At the HSEsol level, KNaPH in P3m1 (+1.5% uniaxial strain along [11-20]) shows a calculated direct band gap of 2.026 eV and a harmonic average of the effective mass of holes over crystal directions of 0.962 m_e.

At the r2SCAN+rVV10 level, rhombohedral CAl4Cl6O in R3m, #160 shows a calculated direct band gap of 2.756 eV.

At the DFT-LDA level, tetragonal Sc2Ba2O5 in P4/mmm, #123 shows a calculated direct band gap of 1.487 eV.

At the MVS level, 1T-TiS2 in P-3m1, #164 shows a calculated direct band gap of 0.687 eV.

At the HSEsol level, tetragonal AlCuSiO4 in I-4, #82 shows a calculated direct band gap of 3.223 eV.

According to r2SCAN+D3(BJ), trigonal Li2TeCl6 in P-31m, #162 (uniaxial strain ∥ [1-100]: +1.5%) has a calculated direct band gap of 2.901 eV.

According to rSCAN, rhombohedral AlInPAs in R3m, #160 has a calculated direct band gap of 1.209 eV.

At the GW (G₀W₀@r2SCAN) level, cubic Co4ZnMgS8 in F-43m, #216 ((111)-plane biaxial strain: -3%, cell clamped out of plane) shows a calculated direct band gap of 1.452 eV.

According to HSE06 hybrid DFT, tetragonal PdCsC2N2Br in I4/mmm, #139 (at p = 8 GPa) has a calculated direct band gap of 1.970 eV.

According to DFT-LDA, trigonal HgSe in P3_221, #154 (+2.4% [1-100] uniaxial strain, lateral dimensions fixed) has a calculated direct band gap of 1.271 eV. When unstrained HgSe (F-43m) is measured, the band gap is 0.0 eV (zero-gap material).

At the HSE06 hybrid DFT level, monoclinic Ga3AlAg4Te8 in C2, #5 shows a calculated direct band gap of 1.346 eV and a harmonic average of the effective mass of holes over crystal directions of 0.236 m_e.

According to HSE06 hybrid DFT, rocksalt ZnO in Fm-3m, #225 (uniaxial strain ∥ [111]: -1%) has a calculated direct band gap of 3.889 eV, a strain energy of 0.743 meV per atom and a uniaxial normal stress (compression negative) of -2.526 GPa. When unstrained ZnO (P63mc) is measured, the band gap is 3.2 eV (300 K).

According to GLLB-SC, C2N2S3 in Pnma (at 8 GPa) has a calculated direct band gap of 3.565 eV.

At the HSE06 hybrid DFT level, La3AgO6 in P2/m (on the lattice of La3CuO6) shows a calculated direct band gap of 2.669 eV.

According to r2SCAN meta-GGA, monoclinic AlLaTeSe in Pm, #6 (-2.25% [010] uniaxial strain, lateral dimensions fixed) has a calculated direct band gap of 0.951 eV.

According to LAK, tetragonal HgMgGe2P4 in I-4, #82 has a calculated direct band gap of 1.753 eV.

According to HSE06 hybrid DFT, trigonal Zr27O49 in P3m1, #156 has a calculated direct band gap of 0.666 eV.

According to PBE0, As4GeS8 in F-43m (at 1.5 GPa) has a calculated direct band gap of 2.838 eV and a median of the optical transition energies of 5.152 eV.

According to GLLB-SC, orthorhombic Na2SiSe3 in Cmc2_1, #36 (under biaxial strain of -1% in the (001) plane) has a calculated direct band gap of 4.404 eV.

According to HSE06 hybrid DFT, Ba2LaSbO6 in Fm-3m has a calculated direct band gap of 5.902 eV.

According to r2SCAN+rVV10, monoclinic Ge2ZrF8 in C2/m, #12 has a calculated direct band gap of 4.709 eV.

According to DFT (PBEsol), tetragonal GeSc2Te4 in I-4m2, #119 (remark: doubtful: the gap is so narrow that the bands may be crossed or inverted) has a calculated direct band gap of 0.073 eV.

At the vdW-DF3-opt2 level, hexagonal Na3Ba3Sb2Bi in P-62m, #189 (at p = 3 GPa) shows a calculated direct band gap of 0.644 eV.

At the PBE0 level, rhombohedral Li7SbO6 in R3, #146 shows a calculated direct band gap of 6.465 eV.

At the DFT (PBEsol) level, rhombohedral ZrCaO3 in R-3c, #167 shows a calculated direct band gap of 3.851 eV.

At the DFT (PBEsol) level, rhombohedral ZnSiN2 in R3m, #160 shows a calculated direct band gap of 0.684 eV.

According to HSE06 hybrid DFT, Ag2HgSiS3Te in Cm (+2% biaxial strain in the (010) plane, other dimensions held) has a calculated direct band gap of 1.295 eV, a strain energy of 6.530 meV per atom and an average in-plane stress (tensile positive) of 2.155 GPa.

At the HSE06+D3(BJ) level, triclinic C16H4I4N4 in P-1, #2 (at p = 1.5 GPa) shows a calculated direct band gap of 1.877 eV.

According to B3PW91, SiNH6F in R3m has a calculated direct band gap of 7.092 eV and a median of the optical transition energies of 12.57 eV.

At the MN12-SX level, tetragonal MgK2Cl2I2 in I4/mmm, #139 (at p = 2 GPa) shows a calculated direct band gap of 5.094 eV and a median of the optical transition energies of 9.369 eV.

According to evGW0@r2SCAN, BiO2 in C2/c (+1% biaxial strain in the (001) plane) has a calculated direct band gap of 2.465 eV. Experiment gives unstrained BiO2 (C2/c) an optical gap of 2.0 eV (at an unstated temperature).

According to HSE06 hybrid DFT, Cu2GeSe3 in Cc (+1% uniaxial strain along [100]) has a calculated direct band gap of 0.400 eV. Experimentally, unstrained Cu2GeSe3 (Cc) has a band gap of 0.81 eV (300 K, optical absorption edge).